crystal; symmetry; case; method; remark; volume [Å³ per atom]; measured
Cu2RhAl3 intermetallic; Cmmm, orthorhombic; -; GGA-PBEsol; -; 13.0; -
aluminum selenide Al2Se3; P3m1, trigonal; -; rev-vdW-DF2; -; 23.3; Al2Se3 (Cc): volume = 24.63 Å³/atom (diffraction)
silver actinium lanthanum selenide Ag2AcLaSe4; P2/m, monoclinic; -; HSE; -; 27.0; -
YSc2InN4; Pmmm; -; TM; -; 12.6; -
Sr4Pt intermetallic; P2/m, monoclinic; -; GGA-PBEsol; -; 43.6; -
LaCeIr2Ga6 intermetallic; Amm2, orthorhombic; -; MACE-MPA-0 (machine-learned potential); -; 19.9; -
beryllium mercury telluride BeHg3Te4; I-42m, tetragonal; -; r²SCAN; -; 31.7; -
ordered In1.5Al0.5O3; P-6m2, hexagonal; +1.6% strain applied along the [11-20] axis; GGA-PBEsol; -; 12.2; -
Na4AuCl3; Pm-3m; -; HSE; -; 24.3; -
Ru2NiAl3 intermetallic; P-3m1, trigonal; at 2.5 GPa; r²SCAN; -; 12.6; -
perovskite LaScO3; -; -1.2% strain applied along the [010] axis; r²SCAN+D3(BJ)-ATM; -; 13.2; unstrained LaScO3 (Pnma): volume = 13.31 Å³/atom (diffraction)
ordered Mg0.5Zn0.5Te; I-42d, tetragonal; (110) biaxial strain, ε = -1%; r²SCAN; -; 30.8; -
CsKAg2ZrS4; P2, monoclinic; (010) biaxial strain, ε = -1.2%; r²SCAN+D3(BJ)-ATM; -; 27.2; -
Ba2Sr2SSe3; Pmmm, orthorhombic; -; r²SCAN+D3(BJ)-ATM; -; 32.6; -
stannite Cu2CdSnS4; -; -; HSE; -; 21.5; -
CsErS2; R-3m; -; r²SCAN; -; 28.7; -
BF2; P21/c, monoclinic; at 1 GPa; rVV10; -; 12.2; BF2 (P21/c) at ambient pressure: volume = 14.07 Å³/atom (diffraction)
ordered W0.5Mo0.5Te2; P-6m2, hexagonal; -; rVV10; -; 26.7; -
BeCd3TeS3; R3m; -; GGA-PBEsol; doubtful: two programs disagree under PBEsol; 23.7; -
InGa3BBi5; R3m; -; GGA-PBEsol; -; 30.6; -
Ir2Ni intermetallic; P-3m1, trigonal; +1% strain applied along the [11-20] axis; HSE; -; 13.5; -
MgHg4STe4; Imm2, orthorhombic; -2% strain applied along the [001] axis; N12; -; 32.3; -
AuSbO2; P21/m, monoclinic; -; LDA; -; 15.3; -
aluminum oxide Al2O3; R3m, rhombohedral; (0001) biaxial strain, ε = +1.5%; r²SCAN; -; 9.2; unstrained Al2O3 (R-3c): volume = 8.53 Å³/atom (diffraction)
ordered NiTe0.25S0.75; Pm, monoclinic; +0.75% strain applied along the [100] axis; rVV10; -; 18.0; -
NaKSeS; P3m1, trigonal; -; SCAN; -; 28.6; -
Ta5V intermetallic; Cmmm, orthorhombic; (010) biaxial strain, ε = +2.25%; HISS; -; 17.7; -
InGa3AsSb3; Cm, monoclinic; -; GGA-PBEsol; -; 22.7; -
ordered Al0.5Ga0.5N; R3m, rhombohedral; (0001) biaxial strain, ε = +1.6%; LDA; -; 11.0; -
SnGe2Si6C; Cm, monoclinic; -; PET-MAD-S 1.6 (machine-learned potential); -; 19.7; -
Ba2SSe; P4/mmm; -; OFR2; -; 33.5; -
CSi3; Cmcm, orthorhombic; -; GFN1-xTB (tight binding); -; 16.1; -